Simulation summary

When Sr2HgO2Br2 [C2/m] is calculated with DFT (r2SCAN) (remark: doubtful: two programs disagree under PBEsol), the hole effective mass (harmonic mean over directions) is 2.630 m_e. We ran BEEF-vdW on HfSnTe4 [#2] and found that its density of states N(E) averaged over approximately E_F ± 0.4 eV is 0.461 states/eV per atom. We ran DFT (PBEsol) on Hg3ZnS3Se [#156] and found that its elastic tensor component C44 is 14.84 GPa, its VRH Poisson's ratio is 0.370, its aggregate compressional wave velocity V_P is 3.389 km s⁻¹, its speed of sound (shear waves, polycrystal) is 1.538 km s⁻¹ and its Debye temperature from elastic constants is 177.5 K. We ran r2SCAN+D3(BJ) on LaSc2H3At6 [#8] (constrained to the LaSc2F3At6 lattice) and found that its computed lowest direct bandgap is 2.425 eV. We ran DFT (r2SCAN) on BaZnGa3 [I-4m2] and found that its D_calc is 6.207 g cm⁻³, its avg. NN distance r_NN is 2.808 angstrom, its lattice parameter along the a axis is 4.503 angstrom, its unit cell dimension c is 10.87 angstrom and its mean first-shell distance ⟨R⟩ for the Ga site is 2.648 angstrom. When V2FePd5 [#139] (constrained to the Co2FePd5 lattice) is calculated with SevenNet-0 (machine-learned potential) (remark: without LO-TO splitting), the maximum zone-center phonon frequency (no LO-TO splitting) is 255 cm^-1. We ran hybrid DFT (HSE06) on Na3Ca3AsSb2 [#189] and found that its D_calc is 3.405 g cm⁻³, its avg. NN distance r_NN is 3.052 angstrom, its lattice parameter along the a axis is 7.886 angstrom, its unit cell dimension c is 4.597 angstrom and its average nearest-neighbor distance around Ca (CN = 11) is 3.471 angstrom. When CdZnSi2As4 [#82] (-1% (100) biaxial strain) is calculated with PET-MAD-S 1.6 (machine-learned potential) (remark: without LO-TO splitting), the maximum zone-center phonon frequency (no LO-TO splitting) is 390 cm^-1. We ran DFT (r2SCAN) on HfTiMoCu [P4mm] (on the lattice of HfTiMoPd) and found that its avg. NN distance r_NN is 2.761 angstrom and its average nearest-neighbor distance at the 14-coordinate Cu site is 3.000 angstrom. We ran DFT (PBEsol) on SrPbHf2O6 [#44] and found that its effective mass of electrons is 0.47 m_e. When CsCd2 [#74] is calculated with DFT-LDA, the density of states N(E) averaged over approximately E_F ± 0.2 eV is 0.722 states/eV per atom. When Rb3PSe4 [#217] is calculated with PET-OMAD-S (machine-learned potential), the minimum optical phonon frequency ω_min at the Γ point (imaginary modes negative) is 42.02 cm^-1. We ran DFT (r2SCAN) on BaCdCu2O4 [#65] and found that its D_calc is 5.740 g cm⁻³, its avg. NN distance r_NN is 2.066 angstrom, its lattice parameter along the a axis is 5.770 angstrom, its b is 11.49 angstrom, its unit cell dimension c is 3.846 angstrom and its average nearest-neighbor distance around Cu (CN = 4) is 1.943 angstrom. As measured, NbTe2 (monoclinic distorted 1T, C2/m) has a highest zone-centre phonon of 254.1 cm⁻¹ (Raman spectroscopy). We ran HSE06+D3(BJ) on NbTe2 [#160] (remark: without LO-TO splitting) and found that its maximum zone-center phonon frequency (no LO-TO splitting) is 275 cm^-1. When BeZn2S3 [#156] (under 1 GPa pressure) is calculated with PBEsol+U+D3(BJ)-ATM, the minimum optical phonon frequency ω_min at the Γ point (imaginary modes negative) is 63.20 cm^-1, the ⟨ε_∞⟩ is 5.700, the directionally averaged long-wavelength refractive index is 2.388 and the n_e − n_o is 0.029. When Rb3LuBrCl5 [#1] is calculated with r2SCAN+D3(BJ)-ATM+SOC, the average volume per atom is 34 A^3/atom. We ran DFT (r2SCAN) on MgLa2SiO6 [I4/m] (-2.4% biaxial strain in the (001) plane) and found that its E_strain is 15.49 meV per atom and its average in-plane stress (σ_xx + σ_yy)/2 (tensile > 0) is -9.765 GPa. When ZrWNb2 [#225] (constrained to the ZrWMo2 lattice) is calculated with rSCAN, the density of states N(E) averaged over approximately E_F ± 0.2 eV is 1.204 states/eV per atom and the Fermi velocity averaged over the Fermi surface is 5.351 10⁵ m/s. When Cs2SrF4 [#139] (+0.5% (001) biaxial strain) is calculated with DFT (r2SCAN), the perpendicular strain ε_⊥ along the (001) normal is -0.288 %. We ran mBEEF on CsRb2WO3F3 [R3] and found that its computed energy gap is 4.9 eV. We ran hybrid DFT (HSE06) on Mg2Zn2S3Se [#156] (uniaxial strain ε = +2% along [11-20]) and found that its average volume per atom is 22 A^3/atom. When Sr2NiCuSb2 [P-6m2] (+2.4% biaxial strain in the (0001) plane) is calculated with hybrid DFT (HSE06) (remark: without LO-TO splitting), the maximum zone-center phonon frequency (no LO-TO splitting) is 174 cm^-1. When CdRh2In [#225] is calculated with DFT (PBEsol), the heat of formation is -0.3 eV atom⁻¹. When Cd4BeS4Se [#160] is calculated with r2SCAN0+SOC, the computed lowest direct bandgap is 2.710 eV. When ScHfIrRh [F-43m] is calculated with DFT (r2SCAN), the density of states N(E) averaged over approximately E_F ± 0.2 eV is 0.599 states/eV per atom, the Fermi velocity averaged over the Fermi surface is 5.307 10⁵ m/s, the ħω_p (directional average) is 5.625 eV and the product of resistivity and electron mean free path, averaged over directions is 9.587 10⁻¹⁶ Ω m². We ran MACE-MPA-0 (machine-learned potential) on PbHg3S4 [#121] (remark: without LO-TO splitting) and found that its maximum zone-center phonon frequency (no LO-TO splitting) is 232 cm^-1. We ran SevenNet-l3i5 (machine-learned potential) on BaAlCu2 [R3m] and found that its B_0 is 45 GPa. We ran hybrid DFT (HSE06) on NaCaLaBr6 [#143] and found that its minimum optical phonon frequency ω_min at the Γ point (imaginary modes negative) is 50.03 cm^-1. We ran DFT (PBEsol) on Cs5H3F2 [#12] (remark: doubtful) and found that its hole effective mass (harmonic mean over directions) is 1.517 m_e. We ran DFT (r2SCAN) on KLi2SbSe3S [#8] and found that its D_calc is 3.452 g cm⁻³, its avg. NN distance r_NN is 2.554 angstrom, its lattice parameter along the a axis is 8.781 angstrom, its b is 9.898 angstrom, its unit cell dimension c is 6.530 angstrom and its lattice angle β of the conventional cell is 131.2 degrees. We ran rVV10 on ReWS3Se [P3m1] and found that its density of states N(E) averaged over approximately E_F ± 0.2 eV is 0.485 states/eV per atom, its Hill shear modulus is 31.16 GPa, its Hill-averaged Young's modulus is 77.82 GPa, its elastic tensor component C11 is 164.1 GPa, its elastic tensor component C12 is 24.80 GPa and its elastic tensor component C13 is 23.20 GPa. When Sr4Sb2O [#107] is calculated with PBEsol+D3 (remark: doubtful), the average volume per atom is 29 A^3/atom.